Calculated properties

When silver indium selenide (AgInSe2) (space group No. 166) (+1.6% axial strain in the [1-100] direction) is calculated with PET-OMat-S (machine-learned potential), the volume is 23.2 Å³ per atom. In experiments on unstrained AgInSe2 (I-42d), the volume is 27.27 Å³/atom (diffraction).

When CoCuSbP (space group No. 156) (ε_biax = -1% in the (11-20) plane) is calculated with r2SCAN, the density of states within about 0.2 eV of the Fermi level is 0.487 states/eV per atom, the mean Fermi velocity is 5.295 10⁵ m/s, the energy relative to the unstrained cell is 1.604 meV/atom and the mean in-plane stress, positive in tension is -1.590 GPa.

When intermetallic Ni3Cu3Sn2 (space group No. 25) is calculated with r2SCAN, the density of states within about 0.2 eV of the Fermi level is 0.488 states/eV per atom.

When indium gallium aluminum oxide (InGaAl2O6) (space group No. 146) is calculated with LDA, the formation energy is -2.70 eV per atom.

When Ti2Si3C5 (space group No. 160) is calculated with PBEsol, the hole mass (harmonic mean over directions) is 1.463 m_e, the shear modulus (Hill average) is 77.08 GPa, the Young's modulus (Hill average) is 204.5 GPa, the elastic constant C11 is 369.6 GPa and the elastic constant C12 is 114.9 GPa.

When AlP2N3 (space group No. 12) is calculated with PET-OMAD-S (machine-learned potential) (remark: doubtful: it includes the strain energy of another functional's geometry), the formation energy is -0.31 eV per atom.

We ran MACE-MPA-0 (machine-learned potential) on barium strontium hafnium oxide (Ba2SrHf3O9) (space group No. 123) (remark: without LO-TO splitting) and found that its highest zone-center phonon is 785 cm⁻¹.

When Zn2GeHfO6 (space group No. 146) (under biaxial strain of +1.6% in the (0001) plane, other dimensions fixed) is calculated with PET-OMat-S+D3(BJ) (machine-learned potential), the energy relative to the unstrained cell is 7.601 meV/atom and the mean in-plane stress, positive in tension is 6.767 GPa.

We ran PET-OMAD-S (machine-learned potential) on Cs6OBr4 (space group No. 167) (ε_biax = +1.6% in the (0001) plane) and found that its volume is 42.3 Å³ per atom.

When YHf2Ta (space group Pmm2) is calculated with PBE, the longest distance from Y to its first shell of neighbours is 3.291 Å.

We ran HSE06@PBE on a 2D slab of SbI3 (+1.6% in-plane biaxial strain) and found that its ionization energy is 6.66 eV.

When ZnS (space group P63/mmc) is calculated with PBE, the energy relative to the P3m1 structure is 338.2 meV/atom.

We ran PBE0 on Na5CoSO2 (space group No. 123) (ε_biax = -1.5% in the (001) plane) and found that its magnetic moment is 0.22 μB per atom.

When cubic SrTiO3 (space group No. 221) (ε_biax = +0.8% in the (110) plane) is calculated with rigid-ion Morse (force field), the volume is 12.2 Å³ per atom. In experiments on unstrained SrTiO3 (Pm-3m), the volume is 11.91 Å³/atom (diffraction).

When fcc Pd is calculated with GFN1-xTB (tight binding), the volume is 15.8 Å³ per atom. Measurements on it find a volume of 14.71 Å³/atom (diffraction).

When Cd4S3Se (space group No. 25) (ε_biax = +0.8% in the (001) plane) is calculated with MACE-MPA-0 (machine-learned potential), the energy relative to the unstrained cell is 0.368 meV/atom and the mean in-plane stress, positive in tension is 0.267 GPa.

When CdMn2SiO5 (space group No. 129) is calculated with PBE+U, the lattice constant a is 6.764 Å and the lattice constant c is 4.919 Å.

When CuPt-ordered Ga2AsSb is calculated with PBE, the volume is 27.5 Å³ per atom.

When bütschliite K2CaC2O6 (ε_biax = -1.5% in the (0001) plane) is calculated with PBE+D4, the hole mass (harmonic mean over directions) is 2.183 m_e.

When C16 Zr2Fe (sheared by +2.25% between the [001] and [110] axes) is calculated with LDA, the computed band gap is 0.00 eV. Experiment gives unstrained Zr2Fe (I4/mcm) a band gap of 0 eV (a metal, no gap).

When Rb2BiPb3 (space group R-3m) (on the lattice of K2BiPb3) is calculated with PBE (remark: doubtful), the density of states within about 0.2 eV of the Fermi level is 0.499 states/eV per atom.

We ran PBE on magnesium zinc oxide (MgZnO2) (space group No. 65) (ε_biax = -1.6% in the (001) plane) and found that its lowest optical phonon at the zone centre (negative if imaginary) is 68.82 cm⁻¹.

When MoReTe4 (space group P-6m2) (at 3 GPa) is calculated with PBE+D3(BJ), the density of states within about 0.2 eV of the Fermi level is 0.579 states/eV per atom and the largest spin moment on one atom is 0.000 μB.

When wurtzite SiGe (space group P63mc) (+2.4% biaxial strain in the (11-20) plane, other dimensions held) is calculated with PBEsol, the computed smallest direct gap is 0.256 eV.